DFT results

MACE-MPA-0 (machine-learned potential) predicts that SrCaSn$_{4}$ [P2/m] has an average volume per atom of 31 Å³/atom.
Experimentally, unstrained TiCu2Al (Fm-3m) has a volume of 13.66 Å³/atom (diffraction). GGA-PBEsol predicts that TiCu$_{2}$Al [P6$_{3}$/mmc] (ε$_{biax}$ = +1.5% in the (0001) plane) has an average volume per atom of 14 Å³/atom.
PET-OMat-S (machine-learned potential) predicts that Cr$_{3}$Co$_{4}$ [I4/mmm] (remark: doubtful: it relaxed to a cell whose proportions differ from the given one's by over 8%) has an average volume per atom of 11 Å³/atom.
PET-OMat-S (machine-learned potential) gives Cu$_{9}$ZnGa$_{2}$ [P4/mmm] an average volume per atom of 13 Å³/atom.
HSE predicts that Cd3Be2Se4Te [R3m] (+2% uniaxial strain along [0001]) has an average volume per atom of 25 Å³/atom.
SevenNet-0 (machine-learned potential) gives FeIrPt6 [No. 139] an average volume per atom of 15 Å³/atom.
r²SCAN predicts that CsVCl$_{6}$ [F$\bar{4}$3m] has an average volume per atom of 33 Å³/atom.
Experimentally, InBi (P4/nmm) at ambient pressure has a volume of 29.88 Å³/atom (diffraction). PET-OMAD-S (machine-learned potential) gives indium bismuthide [P4/mmm] (at a pressure of 1 GPa) an average volume per atom of 28 Å³/atom.
GGA-PBEsol gives Sn$_{13}$C [I$\bar{4}$m2] an average volume per atom of 32 Å³/atom.
PET-OMat-S (machine-learned potential) gives CuCoRhF$_{6}$ [P312] an average volume per atom of 12 Å³/atom.
r²SCAN predicts that CaLaZn [I4mm] (+0.8% [100] uniaxial strain) has an average volume per atom of 31 Å³/atom.
AM05 gives Mn$_{2}$FeAl [Fm$\bar{3}$m] (remark: not the ground state) an average volume per atom of 12 Å³/atom.
Measurements on Sc2O3 (Ia-3) at ambient pressure find a volume of 11.96 Å³/atom (diffraction). HSE12s predicts that B-type Sc2O3 [C2/m] (at 6 GPa) has an average volume per atom of 11 Å³/atom.
rev-vdW-DF2 gives NiN4H6O4 [C2/m] (at 2 GPa) an average volume per atom of 8 Å³/atom.
In experiments on C6H4ClNO2 (P1) at ambient pressure, the volume is 11.08 Å³/atom (90 K, diffraction). DFT-LDA predicts that C$_{6}$H$_{4}$ClNO$_{2}$ [P1] (at a pressure of 2 GPa) has an average volume per atom of 9 Å³/atom.
SevenNet-l3i5 (machine-learned potential) gives Al$_{6}$NP$_{4}$As [P3m1] an average volume per atom of 19 Å³/atom.